Computed values

Crystal & Space group & Case & Theory & Remark & Result & experiment \\
\hline
RuWMo$_2$ & Fm$\bar{3}$m, cubic & on the lattice of NbWMo2 & PBE & - & ⟨d$_{NN}$⟩ 2.769 Å; mean Ru-site bond distance (CN = 8) 2.769 Å & - \\
2H-Ag & - & - & r2SCAN & - & mean atomic volume 17.4 Å^3/atom & volume 17.81 Å³/atom (diffraction) \\
Ni$_8$Ge$_3$Si$_5$ & Cm, monoclinic & - & r2SCAN & doubtful: it includes the strain energy of another functional's geometry & formation energy -0.38 eV atom⁻¹ & - \\
MgSe2O5 & C2/c & - & HSE06@PBE & - & calculated smallest direct gap 4.941 eV & - \\
HfSnSe$_4$ & C2/m, monoclinic & +3.6% biaxial strain in the (100) plane & PBE+D3(BJ) & - & mean atomic volume 26.2 Å^3/atom & - \\
MgCu3O4 & Pm & - & PBEsol & - & mean Cu-site bond distance (CN = 4) 1.939 Å & - \\
B3 ZnO & - & - & LDA (VWN) & - & calculated band gap E$_g$ 0.65 eV & band gap 3.27 eV (zinc blende) \\
hexagonal Ni2In & P63/mmc & at 2 GPa & PBE & - & relative change in volume ΔV/V$_0$ -1.392 % & - \\
In$_5$Ga$_3$Te$_8$ & C2, monoclinic & -0.8% biaxial strain in the (100) plane & PBEsol & - & elastic strain energy 0.959 meV per atom; average in-plane stress (σ$_{xx}$ + σ$_{yy}$)/2 (tensile > 0) -0.514 GPa & - \\
FePtPdNi & Pmmm, orthorhombic & - & PBEsol & - & longest center-to-vertex distance in the Pt coordination polyhedron 2.685 Å & - \\
ilmenite-type KSbO$_3$ & - & - & PBEsol & - & mass density 4.483 g/cm^3; ⟨d$_{NN}$⟩ 2.125 Å; lattice parameter along the a axis 5.419 Å; unit-cell edge length c 18.25 Å; mean K-site bond distance (CN = 6) 2.728 Å & a = 5.361, c = 18.211 Å (diffraction) \\
1T-TaSe2 & P-3m1 & -2.25% biaxial strain in the (0001) plane, other dimensions held & LDA & without LO-TO splitting & ω$_{max}$(Γ) 280 cm-1 & - \\
Bi$_3$Se$_4$ & R$\bar{3}$m, rhombohedral & - & revPBE+D3(BJ) & - & density of states within about 0.2 eV of the Fermi energy 0.396 states/eV per atom & - \\
rutile-type SiO$_2$ & - & - & r2SCAN & - & formation energy -2.88 eV atom⁻¹ & formation enthalpy -874.4 kJ/mol (stishovite, 298 K) \\
CdZnS$_2$ & R3m, rhombohedral & - & PBE & - & average electron effective mass 0.15 m₀ & - \\
Ta2WCN2 & Pm & -2.4% biaxial strain parallel to (010) & PBE & - & calculated band gap E$_g$ 0.00 eV & - \\